Calculated properties

formula	space group	case	functional	remark	result	lab value
ZrS2	R-3m	P = 1 GPa	PET-OMAD-S+D3(BJ) (machine-learned potential)	-	volume per atom 20.5 Å3/atom	-
KH	R3m	-	DFT-PBEsol	without LO-TO splitting	ω_max(Γ) 786 cm-1	-
ordered Mg0.25Cd0.5Zn0.25Te	Amm2	-	PET-OMat-S (machine-learned potential)	-	shear modulus (VRH average) 14.33 GPa; polycrystalline Young's modulus (Hill) 37.94 GPa; Poisson's ratio (Voigt–Reuss–Hill average) 0.324; longitudinal wave velocity of the polycrystalline aggregate 3.308 km/s; transverse acoustic velocity v_T in polycrystalline form 1.690 km/s; elastic Debye temperature θ_D 173.8 K	-
MgSn2HgSe4	P2/m	-	TASK	-	theoretical band gap 0.00 eV	-
TaAgCu4	F-43m	-	DFT-PBEsol	-	volume per atom 13.0 Å3/atom	-
Sb2Se3	P21/m	-	PET-OMAD-S (machine-learned potential)	without LO-TO splitting	ω_max(Γ) 208 cm-1	Sb2Se3 (orthorhombic Pbnm, Pnma): highest zone-centre phonon 213.3 cm⁻¹ (single crystal, Raman spectroscopy)
MgCd2Se3	P63mc	-	DFT-r2SCAN	-	lowest q = 0 optical phonon frequency ν_opt (minus sign if imaginary) 22.57 cm-1; direction-averaged lattice contribution to the thermal conductivity at 300 K 6.186 W/(m K); lattice thermal conductivity perpendicular to the c axis at 300 K 6.931 W/(m K); c-axis lattice thermal conductivity at 300 K 4.698 W/(m K); Tr(κ_L)/3 at 300 K with zero isotopic mass variance 6.368 W/(m K)	-
YZrIr2Al	I-4m2	-2.4% uniaxial deformation along [001]	r²SCAN+SOC	-	volume per atom 19.8 Å3/atom	-
Ga5P4Sb	I-4m2	-	AM05	-	theoretical band gap 0.74 eV	-
L10 AuCu	-	-0.8% uniaxial deformation along [001]	N12	without LO-TO splitting	ω_max(Γ) 200 cm-1	-
fluorite ThO2	-	-2.25% uniaxial deformation along [111]	DFT-r2SCAN	-	E_strained − E_unstrained 5.063 meV per atom; uniaxial stress (tension positive) -4.809 GPa	-
antiperovskite Ca3SnO	Pm-3m	(110) biaxial strain, ε = +1.5%	DFT-HSE06	-	theoretical band gap 0.37 eV	-
MoCo2	Immm	-	r²SCAN+rVV10	-	mean density of states in a window of roughly ±0.2 eV centred on E_F 0.821 states/eV per atom; average v_F 3.457 10⁵ m/s; spin polarization P close to the Fermi level -40.03 %; maximum site-projected spin moment 1.412 μB	-
Sc4CN	P2/m	-	optB86b-vdW	doubtful: it includes the strain energy of another functional's geometry	E_f -0.95 eV atom⁻¹	-
Ca2BeSbBi	Cmc21	-	DFT-r2SCAN	-	volume per atom 27.4 Å3/atom	-
AlTe	R-3m	-	r²SCAN+rVV10	-	theoretical band gap 1.22 eV	-